Computed values

Task: estimate the HISS result for La4Cu3Ge (lanthanum copper germanide) (Pmm2) (+0.8% biaxial strain in the (001) plane).
Answer: theoretical VBM–CBM gap 0.00 eV

In the lab, Pt3Pb (Pm-3m) shows a volume of 16.71 Å³/atom (diffraction).
Q: What does EAM (force field) give for L12 Pt3Pb (Pm-3m)?
A: The mean atomic volume is 18.8 Å3/atom.